First-principles data

With OFR2, we obtain for rhombohedral S (R-3, No. 148) a volume of 24 A^3/atom. Experiment gives S (R-3) a volume of 24.10 Å³/atom (diffraction). With revPBE+D3, we obtain for Tl2BiP2S7 (C2/c, No. 15) (remark: D3 may have made this false; it relaxed far from the starting structure) a lattice parameter a of 22.676 angstrom, a b lattice parameter of 6.704 angstrom, a c-axis length of 19.449 angstrom and an angle β between lattice vectors a and c of 123.48 degrees. Calculations on orthorhombic perovskite BaZrS3 with HSE06+D3 yield a theoretical VBM–CBM gap of 1.8 eV. In experiments on BaZrS3 (Pnma), the band gap is 1.92 eV (single crystal, 295 K, band-to-band photoluminescence). With vdW-DF3-opt2, we obtain for MoPt2-type VPt2 (Immm) a ΔE_f of -0.6 eV per atom. Experiment gives VPt2 (Immm) a formation enthalpy of -111.6 kJ/mol (direct synthesis calorimetry at 1473 K). With BLYP, we obtain for rocksalt RbI (Fm-3m, No. 225) an elastic modulus C33 of 17.6 GPa, an elastic modulus C44 of 3.3 GPa and an elastic modulus C66 of 3.3 GPa. In the lab, it shows a C44 of 2.78 GPa (NaCl structure, single crystal, 298 K, adiabatic, ultrasonic). With r²SCAN+rVV10, we obtain for cubic Ag2MoO4 a ΔE_f of -1.3 eV per atom. Experimentally, it has a formation enthalpy of -840.6 kJ/mol (298.15 K). With AM05, we obtain for Ca(OH)2 (P-3m1) an isotropic shear modulus of 18.3 GPa, a Young's modulus of a randomly oriented polycrystal of 45.8 GPa, an isotropic Poisson's ratio of 0.247, an elastic modulus C11 of 102 GPa, an elastic modulus C12 of 30.6 GPa and an elastic modulus C13 of 6.0 GPa. When it is measured, the shear modulus is 21.2 GPa (single crystal, Brillouin scattering), the Young's modulus is 52.2 GPa (single crystal, Brillouin scattering), the Poisson's ratio is 0.23 (single crystal, Brillouin scattering), the C11 is 102.8 GPa (single crystal, Brillouin scattering), the C12 is 32 GPa (portlandite, single crystal, Brillouin spectroscopy) and the C13 is 8.4 GPa (single crystal, Brillouin scattering). Calculations on KNb3O8 (Cmcm, No. 63) with BLYP (remark: the highest polar mode's) yield an ω_TO(Γ) of 942 cm⁻¹. With BEEF-vdW, we obtain for hexagonal MgB2 (remark: the same as without the splitting, since it is a metal in BEEF-vdW) a maximum Gamma-point phonon wavenumber with the LO-TO correction of 681 cm⁻¹. Calculations on K3CdB5O10 (P21/c) (on the r2SCAN structure) with HSE06 with spin-orbit coupling yield a theoretical VBM–CBM gap of 5.7 eV. Calculations on catangasite (Ca3Ga3TaSi2O14) with RPBE yield an electronic contribution to the dielectric constant of 3.45. With PET-MAD, Reuss's bound at 300 K, on a structure that the potential relaxed and DFT didn't, we obtain for chalcopyrite CdGeAs2 (I-42d) a bulk elastic modulus of 60 GPa. As measured, it has a bulk modulus of 69.9 GPa (from the measured elastic constants of Hailing et al. 1982). Calculations on rock-salt NaBr (Fm-3m) with vdW-DF2 yield a bulk elastic modulus of 21 GPa. In experiments on it, the bulk modulus is 19.9 GPa (NaCl structure, 298 K, adiabatic). With r²SCAN0, we obtain for neighborite (NaMgF3) a bulk elastic modulus of 81 GPa. When it is measured, the bulk modulus is 75.6 GPa (single crystal, Brillouin scattering). Calculations on antifluorite Li2S (Fm-3m, No. 225) with LDA yield a ΔE_f of -1.4 eV per atom. Experimentally, Li2S (Fm-3m) has a formation enthalpy of -441.4 kJ/mol, or -1.525 eV/atom (298 K). With HSE06, corrected for spin-orbit coupling, we obtain for alpha-SrTa2O6 a ΔE_f of -3.1 eV per atom.